Computed values

| Crystal | Symmetry | Case | Functional | Remark | Result | experimental value |
|---|---|---|---|---|---|---|
| FeCo2Ga | Fm-3m | +1.6% biaxial strain in the (001) plane, other dimensions held | DFT (PBEsol) | - | computed energy gap 0.00 eV | unstrained FeCo2Ga (Fm-3m): band gap 0 eV (metallic, no gap) |
| Ti3Co2Cu2Al | Pmm2 | - | DFT (r2SCAN) | - | density of states within about 0.2 eV of the Fermi energy 0.754 states/eV per atom; degree of spin polarisation around E_F -4.94 %; maximum atom-resolved spin moment 1.407 Bohr magnetons | - |
| CrAl3 | I4/mmm | - | SOGGA11 | not the ground state | density of states within about 0.2 eV of the Fermi energy 0.596 states/eV per atom; degree of spin polarisation around E_F 27.58 %; maximum atom-resolved spin moment 1.810 Bohr magnetons | - |
| K2Li2HfS4 | C2/m | constrained to the K2Li2HfSe4 lattice | HISS | - | computed energy gap 3.15 eV | - |
| Be2Si2P3As | Pm | P1 ordering, 50% unlike pairs | PET-OMat-S+D3(BJ) (machine-learned potential) | - | bulk modulus B_0 91 GPa | - |
| InGa2BP4 | R3m | - | MS1 | - | average volume per atom 19.5 Å³ per atom | - |
| BaGdO6I | P312 | - | SevenNet-0 (machine-learned potential) | - | average volume per atom 17.6 Å³ per atom | - |
| CoPd3 | Pmmn | ↑↓↑↓ spin order | DFT (PBEsol) | - | average nearest-neighbour interatomic distance 2.656 angstrom | - |
| CoPtCu6 | P-6m2 | constrained to the CoPtNi6 lattice | PET-OMat-S (machine-learned potential) | - | bulk modulus B_0 220 GPa | - |
| GaVO4 (gallium orthovanadate) | Cmcm | - | MACE-MPA-0 (machine-learned potential) | - | bulk modulus B_0 87 GPa | - |
| YZrPt2 | P4/mmm | - | DFT (PBEsol) | - | average volume per atom 19.5 Å³ per atom | - |
| A15 Ta3Au | - | -3% biaxial strain parallel to (111), zero out-of-plane strain | PET-OMat-S (machine-learned potential) | - | strain energy 41.55 meV atom⁻¹; mean in-plane stress (negative in compression) -13.47 GPa | - |
| beta-gallium monotelluride | - | P = 6 GPa | rev-vdW-DF2 | - | density of states within about 0.2 eV of the Fermi energy 0.041 states/eV per atom | - |
| MgRuIn | Amm2 | - | DFT (PBEsol) | - | average volume per atom 16.8 Å³ per atom | - |
| Ta2TiSi2C5 | P3m1 | P = 15 GPa | DFT (r2SCAN) | - | unit-cell edge length a 3.162 angstrom; cell length c 13.41 angstrom; crystal density 7.519 g/cm^3; average nearest-neighbour interatomic distance 1.936 angstrom; shortest Ta–neighbor distance in the first coordination shell 2.009 angstrom; distance from Ta to its farthest first-shell neighbor 2.052 angstrom | - |
| Ta2Mn2Cr3Ru | Pmmm | - | DFT (PBEsol) | doubtful | bulk modulus B_0 201 GPa | - |
| Hf2VRu | P4/mmm | - | DFT (PBEsol) | not the ground state; without LO-TO splitting | highest phonon wavenumber at q = 0 (without LO–TO splitting) 235 cm-1 | - |
| Pb3Te2Br2 | C2/m | +1.5% (001) biaxial strain | hybrid DFT (HSE06) | - | lowest photon energy hν with α ≥ 10 μm⁻¹ 2.179 eV; reflectance at 589 nm 37.23 %; n at 589 nm 4.106; absorption index k at 589 nm 0.300; n at 193 nm 0.856; absorption index k at 193 nm 1.287 | - |
| BaSr3O8 | Pmm2 | - | DFT (PBEsol) | - | lowest photon energy hν with α ≥ 10 μm⁻¹ 5.424 eV; reflectance at 589 nm 8.639 %; n at 589 nm 1.833; absorption index k at 589 nm 0.000; n at 193 nm 2.174; absorption index k at 193 nm 0.314 | - |
| α-krypton(II) fluoride | I4/mmm | - | rVV10 | without LO-TO splitting | highest phonon wavenumber at q = 0 (without LO–TO splitting) 471 cm-1 | - |
| Y3CuAg2Al3 | P-62m | - | DFT (PBEsol) | - | formation energy per atom -0.47 eV atom⁻¹ | - |
| AgFeS2 (silver iron disulfide) | I-4 | - | DFT (PBEsol) | - | average volume per atom 19.5 Å³ per atom | AgFeS2 (I-42d): volume 20.62 Å³/atom (diffraction) |
| VAu4 | C2/m | +2% (100) biaxial strain | DFT (r2SCAN) | - | distance from V to its farthest first-shell neighbor 2.917 angstrom; relative change in the (100) interplanar spacing -2.569 % | - |
| CaFeOS | P21 | constrained to the CaFeOSe lattice | DFT (r2SCAN) | - | maximum atom-resolved spin moment 3.421 Bohr magnetons | - |